{"compound": "Pd6GeBi", "space_group": "R-3m", "system": "-1.5% biaxial strain in the (0001) plane", "method": "r²SCAN", "volume [Å³ per atom]": 16.0}
{"compound": "silicon(IV) oxide (SiO2)", "space_group": "I4_1/amd", "method": "PBE", "volume [Å³ per atom]": 8.8, "lab value": "SiO2 (P3221): volume 12.57 Å³/atom (diffraction)"}
{"compound": "NiPd5Ge3", "space_group": "Amm2", "method": "PBEsol", "volume [Å³ per atom]": 14.3}
{"compound": "SnCa4As", "space_group": "I4mm", "method": "PBE+D3", "volume [Å³ per atom]": 29.5}
{"compound": "Ti4CN3", "space_group": "Cmmm", "method": "r²SCAN", "volume [Å³ per atom]": 9.7}
{"compound": "chromium(III) nitride (CrN)", "space_group": "P6_3/mmc", "method": "r²SCAN", "volume [Å³ per atom]": 8.0, "lab value": "CrN (Fm-3m): volume 8.92 Å³/atom (diffraction)"}
{"compound": "Ag2PdGeO4", "space_group": "I-4m2", "method": "PBEsol", "volume [Å³ per atom]": 12.0}
{"compound": "Cr2Hg4As3I3", "space_group": "Pm", "system": "-1.5% biaxial strain in the (100) plane", "method": "PBEsol", "volume [Å³ per atom]": 29.7}
{"compound": "SnSiO4", "space_group": "Cmmm", "system": "-1% biaxial strain in the (001) plane", "method": "PBEsol", "volume [Å³ per atom]": 9.8}
{"compound": "TaZr2HfTe8", "space_group": "P2/m", "method": "PBE+D3(BJ)", "volume [Å³ per atom]": 27.5}
{"compound": "Ge11Si", "space_group": "Cm", "system": "-1% biaxial strain in the (010) plane", "method": "GFN1-xTB (tight binding)", "volume [Å³ per atom]": 23.9}
{"compound": "Mo2Ni", "space_group": "I4/mmm", "method": "PBE", "volume [Å³ per atom]": 14.4}